Computed values

| Compound | Space group | Case | Theory | Remark | Result | experimental value |
|---|---|---|---|---|---|---|
| Sc2S2Se | I-4m2 | (100) face, 3.8 Å film | DFT (PBE) | doubtful: it includes the strain energy of another functional's geometry | surface formation energy 0.42 J/m² | - |
| GaAl4AsSb4 | P1 | (010) face, 6.5 Å film | HSE06@PBE | - | CBM depth below vacuum 4.62 eV | - |
| LiNbO3-type lithium tantalate | - | (11-20) face, 7.7 Å film | DFT (PBEsol) | - | CBM depth below vacuum 3.88 eV | - |
| Cd2HgTe3 (cadmium mercury telluride) | I-4m2 | neutral vacancy on the tellurium sublattice (next to 2 Cd and 2 Hg), 30-atom cell | DFT (PBEsol) | - | computed largest gap near EF 0.522 eV; computed HOMO-LUMO gap 0.522 eV | - |
| TiVMo2O8 (titanium vanadium molybdenum oxide) | P-1 | - | CHGNet 0.3.0 (machine-learned potential) | doubtful: it relaxed to a cell whose proportions differ from the given one's by over 8% | bulk modulus 170 GPa | - |
| In4AlPAs4 | Imm2 | - | PET-OMat-S (machine-learned potential) | - | cell volume per atom 27.6 Å³ per atom | - |
| YP | Fm-3m | - | DFT (PBEsol) | - | density of states N(E) averaged over approximately EF ± 0.2 eV 0.114 states/eV per atom | - |
| LiSiNO | Pca21 | (100) face, 10.5 Å film | DFT (PBE) | - | average nearest-neighbor distance ⟨dNN⟩ 1.704 Å; geometric slab thickness excluding atomic radii 8.902 Å; shortest nearest-neighbor distance 1.586 Å | - |
| TiGeO4 | C2/c | niobium substituting for titanium, 1 in 4 | r2SCAN meta-GGA | - | unit-cell parameter a 6.716 Å; cell parameter along the b axis 10.25 Å; c-axis length 4.747 Å; average distance from the dopant site to its 8 nearest neighbors 2.106 Å; volume change per atom 1.462 % | - |
| PdTiMoS6 (palladium titanium molybdenum sulfide) | Cm | - | optB88-vdW | - | density of states N(E) averaged over approximately EF ± 0.2 eV 0.199 states/eV per atom | - |
| WAl12 | Im-3 | Ge substituting for Al, 1 in 24 | r2SCAN meta-GGA | - | density of states N(E) averaged over approximately EF ± 0.4 eV 0.289 states/eV per atom | - |
| Y2Sc6AlGaN10 | P1 | - | DFT (PBEsol) | - | cell volume per atom 11.5 Å³ per atom | - |
| 1T-tin diselenide | - | two-dimensional (2D) nanosheet, 3 layers | DFT-LDA | - | CBM depth below vacuum 5.59 eV | SnSe2 (P-3m1): electron affinity 5.18 eV (n-type) |
| NbVN2 | P-6m2 | - | DFT-LDA | doubtful: it includes the strain energy of another functional's geometry | ΔEf -1.48 eV/atom | - |
| titanium nitride | P63/mmc | neutral vacancy on the nitrogen sublattice, 36-atom cell, N-rich | SCAN | doubtful: it includes the strain energy of another functional's geometry | formation enthalpy 2.93 eV | - |
| Al5PAs4 | R3m | - | DFT (PBE) | - | isotropic aggregate VS 3.499 km/s; ΘD (elastic) 407.0 K | - |
| Cu3Au-type Ni3Mn | - | - | DFT (PBEsol) | - | density of states N(E) averaged over approximately EF ± 0.2 eV 1.122 states/eV per atom; near-EF spin polarization 10.21 %; largest local magnetic moment (spin contribution) 3.059 μB | ordered moment 3.5 μB (for Mn, neutron diffraction) |
| Mo-Ni compound MoNi | P4/nmm | (110) face, 11.1 Å film | DFT (PBE) | - | average nearest-neighbor distance ⟨dNN⟩ 2.507 Å; geometric slab thickness excluding atomic radii 8.746 Å; shortest nearest-neighbor distance 2.484 Å | - |
| Ni2GeSi | P21/m | (010) face, 3.4 Å film | r2SCAN meta-GGA | - | density of states N(E) averaged over approximately EF ± 0.2 eV 0.568 states/eV per atom | - |
| SnGe2Si5 | P3m1 | aluminum substituting for germanium (next to 1 Ge and 3 Si), 1 in 8 | r2SCAN meta-GGA | - | unit-cell parameter a 3.958 Å; c-axis length 13.20 Å; average distance from the dopant site to its 4 nearest neighbors 2.420 Å; volume change per atom 0.292 % | - |
| CoFe | Cmme | (010) surface, 5.9 Å film | DFT (PBEsol) | - | average nearest-neighbor distance ⟨dNN⟩ 2.378 Å; geometric slab thickness excluding atomic radii 3.982 Å; shortest nearest-neighbor distance 2.356 Å | - |
| Na4ZnCdS4 (sodium zinc cadmium sulfide) | I222 | - | MACE-MPA-0 (machine-learned potential) | - | G_VRH 11.54 GPa; VRH Young's modulus 30.29 GPa; maximum zone-centre phonon frequency ω_max of the modelled cell 286.3 1/cm; Poisson's ratio νH in the Hill approximation 0.312; polycrystalline longitudinal elastic wave velocity vl 3.866 km/s; isotropic aggregate VS 2.020 km/s | - |
| Ga2AlSb3 (gallium aluminum antimonide) | C2221 | (110) face, 11.6 Å film | DFT (PBEsol) | - | CBM depth below vacuum 4.08 eV | - |
| Pd-Fe compound PdFe3 | Fm-3m | - | DFT (PBEsol) | - | density of states N(E) averaged over approximately EF ± 0.2 eV 0.933 states/eV per atom; Fermi-surface average of vF 2.570 10⁵ m/s; near-EF spin polarization -70.16 %; largest local magnetic moment (spin contribution) 2.894 μB | - |
| tetragonal germania | - | neutral vacancy on the germanium sublattice, 24-atom cell | LDA (VWN) | doubtful: the moment doesn't fit the electron count, so bands are partly filled on this k-mesh | computed largest gap near EF 1.870 eV; computed HOMO-LUMO gap 0.000 eV | undoped GeO2 (rutile, P42/mnm): band gap 4.6 eV |
| Y3TlZnP4 (yttrium thallium zinc phosphide) | P-43m | - | r2SCAN0 | - | computed largest gap near EF 2.234 eV; computed HOMO-LUMO gap 2.234 eV | - |
| Si3CGe2 | I-4m2 | - | DFT (PBEsol) | - | unit-cell parameter a 3.610 Å; c-axis length 15.60 Å; theoretical density 3.945 g/cc; average nearest-neighbor distance ⟨dNN⟩ 2.184 Å; shortest nearest-neighbor distance 2.049 Å | - |
| Tl-Ag compound TlAg | Pm-3m | - | MACE-MPA-0 (machine-learned potential) | - | G_VRH 2.18 GPa; VRH Young's modulus 6.41 GPa; mixing energy relative to Tl and Ag in the Im-3m structure 125.3 meV/atom; Poisson's ratio νH in the Hill approximation 0.471 | - |
| Ti6CN5 | C2/m | (100) face, 13.6 Å film | DFT (PBE) | - | average nearest-neighbor distance ⟨dNN⟩ 2.075 Å; geometric slab thickness excluding atomic radii 11.97 Å; shortest nearest-neighbor distance 1.994 Å | - |
| Co-Cu compound CoCu3 | Pmmm | (110) face, 8.1 Å film | PET-OMat-S (machine-learned potential) | - | surface formation energy 1.56 J/m² | - |
| scandia | R-3c | (0001) face, 9.4 Å film | DFT (PBEsol) | - | ionization energy 8.09 eV | - |
| In2Al3P4As | Imm2 | - | PET-OMat-S (machine-learned potential) | without LO-TO splitting | highest-frequency Γ mode without LO–TO splitting 424 1/cm | - |